Calculated properties

1. monoclinic LiH₃NBr (P2₁, No. 4): PBEsol calculated smallest direct gap 4.477 eV
2. C7H6N4O (P-1): HSE06+D3(BJ) calculated smallest direct gap 3.060 eV, hole mass (harmonic mean over directions) 4.631 m_e
3. monoclinic BiAs₂PSe₂Te₄ (Pm, No. 6): HSE06 calculated smallest direct gap 0.517 eV
4. tetragonal NaAlSe₂ (I4̄2d, No. 122): r2SCAN calculated smallest direct gap 3.372 eV
5. monoclinic In₂PAs (Pm, No. 6), biaxial ε∥ = +1.6%, (001) plane: HSE06 calculated smallest direct gap 0.675 eV
6. monoclinic Mg₂Cd₄Se₂S₃Te (Cm, No. 8), shear strain of +5.4% between the [100] and [010] directions: TM calculated smallest direct gap 1.034 eV
7. rhombohedral Cd₇STe₆ (R3m, No. 160), biaxial ε∥ = +1%, (0001) plane: r2SCAN calculated smallest direct gap 0.818 eV
8. Sn₃S₄Se₂, two-dimensional (2D) nanosheet, under an in-plane biaxial strain of +3%: HSE06@PBE calculated smallest direct gap 1.816 eV
9. orthorhombic Cs₂KRbMg₂Cd₂Sb₄ (Fmm2, No. 42), ε_[100] = -1.2%, uniaxial: M11 calculated smallest direct gap 4.845 eV
10. orthorhombic InGa₃P₂Sb₂ (Cmm2, No. 35), ε_[100] = -1.5%, uniaxial: r2SCAN+rVV10 (remark: doubtful: the gap is so narrow that the bands may be crossed or inverted) calculated smallest direct gap 0.107 eV
11. RuAl2 (Fddd), +2% biaxial strain in the (001) plane: HSE06 calculated smallest direct gap 1.675 eV, energy relative to the unstrained cell 12.14 meV/atom, mean in-plane stress, positive in tension 6.806 GPa
12. Ag2InBiI6 (R3): mBEEF calculated smallest direct gap 1.664 eV
13. 2H-InAgO2 (P63/mmc): HSE06 calculated smallest direct gap 2.549 eV, shear modulus (Hill average) 34.12 GPa, Young's modulus (Hill average) 93.63 GPa, elastic constant C11 180.1 GPa, elastic constant C12 69.85 GPa, elastic constant C13 80.26 GPa; vs expt.: InAgO2 (3-layer polytype, R-3m): smallest direct gap = 3.0 eV (powder, diffuse reflectance)
14. monoclinic GaAl₂P₃ (Cc, No. 9), ε_[100] = +2%, uniaxial: PBEsol+D3(BJ) calculated smallest direct gap 1.829 eV
15. trigonal AgSc₂AlO₅ (P3m1, No. 156): HSE06 calculated smallest direct gap 1.472 eV, median energy of the optical transitions 8.623 eV
16. GaBN2 (R3m): GW (G₀W₀@PBEsol) calculated smallest direct gap 4.821 eV